First-principles data

[PET-OMat-S (machine-learned potential)] copper aluminium ditelluride (CuAlTe2) (I-42d) (remark: without LO-TO splitting): ω_max(Γ) = 308 cm^-1
[DFT (r2SCAN)] Cs2SeI4 (I4/mmm), (001) in-plane biaxial strain of -3% (remark: without LO-TO splitting): ω_max(Γ) = 142 cm^-1
[PET-OMat-S (machine-learned potential)] NaAgSe (F-43m) (remark: without LO-TO splitting): ω_max(Γ) = 185 cm^-1
[PET-OMAD-S (machine-learned potential)] RbCu3SSe (P3m1) (remark: without LO-TO splitting): ω_max(Γ) = 410 cm^-1
[DFT-PBEsol] ordered Mg0.75Hg0.25S (P-43m), at a pressure of 3 GPa (remark: without LO-TO splitting): ω_max(Γ) = 375 cm^-1
[DFT (r2SCAN)] Pb3S4 (Pbam) (remark: without LO-TO splitting): ω_max(Γ) = 262 cm^-1
[PET-OMat-S (machine-learned potential)] Ba3La (Cmmm) (remark: without LO-TO splitting): ω_max(Γ) = 77 cm^-1
[Stillinger-Weber (force field)] Zn5S3SeTe (Imm2) (remark: without LO-TO splitting): ω_max(Γ) = 446 cm^-1
[r2SCAN+D3(BJ)] RaSnF6 (R-3), at a pressure of 6 GPa (remark: without LO-TO splitting): ω_max(Γ) = 593 cm^-1
[DFT (r2SCAN)] CsKH2I4 (I422), cell parameters taken from CsRbH2I4 (remark: without LO-TO splitting): ω_max(Γ) = 744 cm^-1
[PET-OMat-S (machine-learned potential)] GaAlNSb (Cc) (remark: without LO-TO splitting): ω_max(Γ) = 609 cm^-1
[DFT-PBEsol] barium calcium tungsten oxide (Ba2CaWO6) (C2/m), [001] axis strained uniaxially by -1% (remark: without LO-TO splitting): ω_max(Γ) = 819 cm^-1 [measured: unstrained Ba2CaWO6 (I4/m): highest zone-centre phonon = 834 cm⁻¹ (powder, Raman)]
[DFT-PBEsol] lanthanum orthoantimonate (LaSbO4) (C2/c) (remark: without LO-TO splitting): ω_max(Γ) = 691 cm^-1
[DFT-PBEsol] Nb5Hf (C2/m) (remark: without LO-TO splitting): ω_max(Γ) = 198 cm^-1
[N12] MgCd3Hg2S6 (P3m1) (remark: without LO-TO splitting): ω_max(Γ) = 360 cm^-1
[HSE06+D3(BJ)] W2S (P4/nmm) (remark: without LO-TO splitting): ω_max(Γ) = 325 cm^-1